Q: What does r2SCAN give for Hg3Cd5S8 [P3m1]?
A: The calculated E_gap is 0.66 eV.

When NbS2 (P63/mmc) is measured, the band gap is 0 eV (a metal, no gap).
Task: estimate the BEEF-vdW result for 2H-NbS2 [P6_3/mmc].
Answer: calculated E_gap 0.00 eV